Simulation summary

Compound & Symmetry & observed & Method & Volume [Å^3/atom] \\
\hline
β-triniobium octabromide & - & volume = 25.64 Å³/atom (diffraction) & PBE+D3 & 25 \\
Na2SO3 & P-3 & volume = 13.10 Å³/atom (diffraction) & PBEsol & 13 \\